DFT results

- ScNbO4 (Cmmm), on the lattice of YNbO4: r²SCAN computed lowest direct bandgap 2.541 eV; vs experiment: unstrained ScNbO4 (monoclinic wolframite-type, P2/c): band gap = 4.8 eV (powder, UV-vis diffuse reflectance)
- TlBr, sheet: PW91 computed lowest direct bandgap 2.959 eV
- Zn5MgO6 (P-4m2), +1.5% strain applied along the [100] axis: GGA-PBE lattice parameter c 13.64 angstrom, mass density 4.999 g cm⁻³, mean distance to the closest neighbouring atom 2.001 angstrom, shortest Zn nearest-neighbour distance 2.004 angstrom, longest Zn bond length in the first coordination shell 2.010 angstrom, mean strain normal to the load axis -0.525 %
- AlNbN (P4/nmm): optB88-vdW (remark: doubtful: it includes the strain energy of another functional's geometry) E_f -0.67 eV atom⁻¹
- Zr2CrB2 (P4/mbm): PW91 (remark: not the ground state) net spin moment 0.22 μB per atom
- Rh3MoZr2 (R-3m): PET-OMat-S (machine-learned potential) volume 17.0 Å^3/atom
- KCsS (F-43m): GGA-PBEsol Voigt–Reuss–Hill shear modulus 5.51 GPa, E_VRH 14.93 GPa, C11 30.10 GPa, C12 10.72 GPa, C44 3.70 GPa
- PtFeGd (Imma), +2.4% biaxial strain parallel to (001), zero out-of-plane strain: GGA-PBE net spin moment 3.10 μB per atom
- MoCrC2 (P-3m1): GGA-PBE volume 9.5 Å^3/atom
- ordered Ge0.75Si0.25 (P-3m1), +1.6% strain applied along the [0001] axis: GGA-PBE strain energy per atom 2.664 meV per atom, axial stress under uniaxial loading (tensile positive) 2.334 GPa
- Pr2MnTiO6 (Fm-3m): PET-OMat-S (machine-learned potential) (remark: not the ground state; without LO-TO splitting) highest phonon wavenumber at q = 0 (without LO–TO splitting) 801 cm-1
- ordered Cd0.5Hg0.5Se0.5Te0.5 (P3m1), sheared by +4.5% between the [0001] and [11-20] axes: r²SCAN strain energy per atom 2.274 meV per atom, τ_shear 0.496 GPa